1. triclinic Ge2Mg3Y2 (P-1): DFT (PBEsol) calculated bandgap energy 0.00 eV
2. orthorhombic C3CrMoW (Amm2): HSE06 hybrid DFT calculated bandgap energy 0.00 eV
3. columbite titanium dioxide: HISS calculated bandgap energy 5.00 eV [measured: TiO2 (Pbcn): optical gap 3.18 eV (nanostructure, roughly, taken as an indirect gap, at an unstated temperature, by EELS and diffuse reflectance, on a nanocrystalline powder)]
4. La3Pt2Si4 (C2/m), (110) surface, 7.8 Å film: HSE06 hybrid DFT calculated bandgap energy 0.00 eV
5. La6AlSb2 (P-62m), (10-10) surface, 14.7 Å film: DFT (PBEsol) calculated bandgap energy 0.00 eV
6. TiVAl2 (P4/mmm): r2SCAN meta-GGA calculated bandgap energy 0.00 eV
7. trigonal Br6InSnY (P312): HSE06 hybrid DFT calculated bandgap energy 3.44 eV
8. trigonal As2Mg2Sr (P-3m1), (10-11) facet, 13.5 Å film: HISS calculated bandgap energy 2.36 eV
9. tetragonal BiLaO2Te (I4mm), (1 0 0) facet, 8.1 Å film: r2SCAN+D4 calculated bandgap energy 1.80 eV
10. monoclinic ordered Mg0.5Cd0.25Hg0.25Se0.25Te0.75 (Pm): vdW-DF3-opt2 calculated bandgap energy 0.83 eV
11. tetragonal Al5Fe4Ni (P4/mmm), (1 1 0) facet, 8.1 Å film: HSE06 hybrid DFT calculated bandgap energy 0.00 eV
12. rhombohedral BiCsNaTl (R3m): r2SCAN meta-GGA calculated bandgap energy 0.52 eV
13. Cu7Zn2, (10-10)-cut slab, about 12 Å thick, with Au for the outermost Cu: DFT (PBEsol) calculated bandgap energy 0.00 eV
14. Rb3ClBr2 (P-3m1): HSE06 hybrid DFT calculated bandgap energy 5.48 eV
15. orthorhombic Cd2HgSe2Te (Imm2): HSE06 hybrid DFT calculated bandgap energy 0.71 eV
16. monoclinic Mo3Se4Te2 (Cm): HSE06+D3(BJ) calculated bandgap energy 1.26 eV
17. cubic ordered K0.75Na0.25NbO3 (Im-3m): AM05 calculated bandgap energy 1.43 eV
18. Nb2In5 (P4/mbm), (100) surface, 5.0 Å film: HSE12s+SOC calculated bandgap energy 0.00 eV
19. LaRuPdSi2 (I-4m2), (100) surface, 8.2 Å film: HSE06 hybrid DFT calculated bandgap energy 0.00 eV
20. tetragonal ClIPb (P4/nmm): HSE06 hybrid DFT calculated bandgap energy 3.43 eV
21. orthorhombic O3PbRb2 (Pnma), (1 0 0) facet, 9.1 Å film: HSE06 hybrid DFT calculated bandgap energy 1.75 eV
22. cubic cobalt sulfarsenide (P2_13): r2SCAN meta-GGA calculated bandgap energy 1.09 eV [measured: CoAsS (cobaltite, Pca21): band gap 0.75 eV (298 K)]
23. cubic InNiPdZn (F-43m), (1 1 0) facet, 4.3 Å film: r2SCAN meta-GGA calculated bandgap energy 0.00 eV
24. hexagonal CrIr2 (P-62m), (10-10) facet, 6.2 Å film: PBEsol+SOC calculated bandgap energy 0.00 eV
25. orthorhombic ordered Mg2AgIn0.5Ga0.5S4 (Amm2): r2SCAN meta-GGA calculated bandgap energy 2.44 eV
26. SrTl3, (111)-cut slab, about 8 Å thick, with Ca for the outermost Sr: HSE06 hybrid DFT calculated bandgap energy 0.00 eV
27. Fe2Pd3Au (P4/mmm), (110) surface, 3.9 Å film: r2SCAN meta-GGA calculated bandgap energy 0.00 eV
28. CaAs2 (P21/m), (010) surface, 9.4 Å film: HSE06 hybrid DFT calculated bandgap energy 0.00 eV
29. orthorhombic ordered In0.8Al0.2As0.4Sb0.6 (Imm2), (1 0 0) facet, 8.9 Å film: DFT (PBEsol) calculated bandgap energy 0.69 eV
30. Au4CuGa (Cmmm), (100) surface, 8.3 Å film: r2SCAN meta-GGA calculated bandgap energy 0.00 eV
31. monoclinic S5SeSr6 (C2/m): HSE12s calculated bandgap energy 3.37 eV
32. orthorhombic ordered In0.5Ga0.5Se (Pmn2_1): r2SCAN meta-GGA calculated bandgap energy 0.98 eV